First-principles data

LDA predicts that a (10-10) slab of MgSiP2 [R-3m] (7.1 Å film) has a vacuum work function of 4.88 eV.
HSEsol predicts that the point defect Cl_S in a sheet of MoS2 (7.14% Cl) (remark: doubtful) has a vacuum work function of 4.39 eV.
PBEsol predicts that a (110) slab of NiCoRu2 [Pmmm] (6.3 Å film) has a density of states N(E) averaged over approximately E_F ± 0.2 eV of 1.271 states/eV per atom, a spin polarization near E_F of 2.03 % and a largest on-site spin moment of 1.068 Bohr magnetons.
HSE06 predicts that wurtzite MgTe [P63mc] has a computed minimum direct band gap of 3.244 eV. When MgTe (P63mc) is measured, the band gap is 3.49 eV (β, wurtzite, direct).
HSE06@PBE gives a nanosheet of Sb2SeTe2 [Pm] (1 layer) (remark: doubtful) a valence band maximum below the vacuum level of 5.25 eV.
r2SCAN gives Ag4Na4Se2TeS [I4mm] (remark: doubtful: it includes the strain energy of another functional's geometry) a mixing enthalpy with respect to P4mm Na2Ag2SeTe and P4mm Na2Ag2SeS of 6.932 meV/atom.
LDA gives the point defect I_i (q = 0) in KI [Fm-3m] (32-atom cell, K-rich) (remark: doubtful: it includes the strain energy of another functional's geometry) an energy of formation of 4.64 eV.
PET-OMat-S (machine-learned potential) gives B2 AlPd [Pm-3m] a mean atomic volume of 14.6 Å^3/atom.
PBE predicts that GeSi5C2 [Pmm2] has a density of states N(E) averaged over approximately E_F ± 0.4 eV of 0.108 states/eV per atom.
PBE gives a film, in (100) orientation, of IrO2 (about 11 Å thick, with S for the outermost O) a mean nearest-neighbour distance of 2.007 angstrom, a thickness between the outermost atoms of 11.93 angstrom and a distance from a substituted site to the nearest host atom in the film of 2.177 angstrom.
revPBE gives Fe [Fm-3m] (remark: doubtful) a density of states N(E) averaged over approximately E_F ± 0.2 eV of 1.604 states/eV per atom and an average Fermi velocity of 3.761 10⁵ m/s.
PBE predicts that a nanosheet of MoWS4 [Cm] (1 layer) has an E_vac − E_CBM of 4.12 eV.
PBE+D3 predicts that the point defect As_S (site 2 of 3) in Sn2S3Se [C2/m] (16.7% As) has a computed occupied-unoccupied gap of 0.000 eV.
SevenNet-l3i5 (machine-learned potential) gives the point defect Si_Ti (q = 0) in TiSiN2O [Cc] (40-atom cell, from the pure elements) an energy of formation of 0.79 eV.
LDA gives the point defect H_i (q = 0) in Zn2SiO4 phase II (28-atom cell, from the pure elements) (remark: doubtful: it includes the strain energy of another functional's geometry) an energy of formation of 1.44 eV.
r²SCAN+rVV10 predicts that a (100) slab of tetragonal Fe2As (5.5 Å film) has a computed band gap of 0.00 eV. In the lab, bulk Fe2As (P4/nmm) shows a band gap of 0 eV (metallic, no gap).
rigid-ion Morse (force field) gives a (001) slab of anatase-type SnO2 (10.4 Å film) a specific surface energy of 1.45 J m⁻².
SevenNet-l3i5+D3(BJ) (machine-learned potential) gives matlockite-type BaFCl a mean atomic volume of 23.6 Å^3/atom. Experiment gives it a volume of 23.56 Å³/atom (diffraction).
PBE gives a nanosheet of Zr2Hf4Se7S5 (remark: doubtful: it includes the strain energy of another functional's geometry) a formation enthalpy of -1.48 eV per atom.
PBEsol gives double perovskite CaSr2TeO6 a unit-cell parameter a of 5.777 angstrom, a lattice constant b of 5.861 angstrom, a unit cell dimension c of 10.02 angstrom and a ∠(a, c) of the conventional cell of 125.0 °. In the lab, it shows a = 5.799 Å (295 K, neutron powder diffraction, on the paper's own axes).
PBEsol+D3(BJ) predicts that the point defect Se_Sb (q = 0) (next to 3 Se and 3 Te) in a sheet of BiSb3Se3Te3 (20-atom cell) (remark: doubtful) has a vacuum work function of 5.33 eV.
PBE predicts that Mo substituting for Ru in Ru2CoNiAl4 [R-3m] (1 in 8) (remark: doubtful: it includes the strain energy of another functional's geometry) has a substitution energy of 2.23 eV.
PBE gives the point defect Pt_Ag (site 2 of 2) in 4H-Ag (6.25% Pt) (remark: doubtful) a density of states N(E) averaged over approximately E_F ± 0.4 eV of 0.301 states/eV per atom.
LDA gives Ba2Pt3O8 [R-3m] a K_0 of 128 GPa.